## α-PbO (space group P4/nmm)
r2SCAN+rVV10 results
volume: 19.8 Å³/atom
expt.: volume 19.64 Å³/atom (diffraction)

## BaBiAsB2O7 (space group R3)
PBEsol results
formation energy: -2.13 eV/atom

## GaAlBiSb (space group Cc), applied [001]–[010] shear of +3%
r2SCAN results
mean distance to the nearest neighbour: 2.682 Å
shortest distance from Bi to its first shell of neighbours: 2.725 Å
longest distance from Bi to its first shell of neighbours: 2.765 Å

## Rb2PdO2 (space group Immm)
LDA results
remark: without LO-TO splitting
highest zone-center phonon: 526 cm-1

## Ca3Bi2 (space group P-3m1)
r2SCAN results
remark: doubtful: it relaxed to a cell whose proportions differ from the given one's by over 8%
calculated band gap: 1.19 eV

## eta-Mn3N2, under uniaxial strain of -2.4% in the [001] direction, other dimensions fixed
PBEsol results
density of states within about 0.4 eV of the Fermi level: 0.660 states/eV per atom
highest zone-centre vibration of the computed cell: 675.4 cm⁻¹
largest spin moment on one atom: 2.353 μB
expt.: unstrained Mn3N2 (I4/mmm): ordered moment 3.4 μB (for Mn, 11 K, neutron powder diffraction)

## Au, uniaxial [001] strain of +1.5%
r2SCAN results
resistivity times mean free path, ρλ (in the basal plane): 8.546 10⁻¹⁶ Ω m²
resistivity times mean free path, ρλ (along c): 8.468 10⁻¹⁶ Ω m²

## B1 ZnO
DD-RSH-CAM results
calculated band gap: 3.57 eV
expt.: ZnO (wurtzite, P63mc): band gap 3.4 eV (300 K)

## Nb2W5 (space group R-3m)
PBEsol results
density of states within about 0.2 eV of the Fermi level: 0.396 states/eV per atom

## Cs2AgIrCl6 (space group P-3m1)
MS-PBEl results
formation energy: -1.08 eV/atom

## AgSnSb2 (space group Cmmm)
PET-MAD-S 1.6 (machine-learned potential) results
lowest optical phonon at the zone centre (negative if imaginary): 20.66 cm⁻¹

## BeTe (space group P-3m1)
r2SCAN+D3(BJ) results
calculated smallest direct gap: 3.023 eV
expt.: BeTe (zinc blende, F-43m): smallest direct gap 4.1 eV (300 K, optical reflection)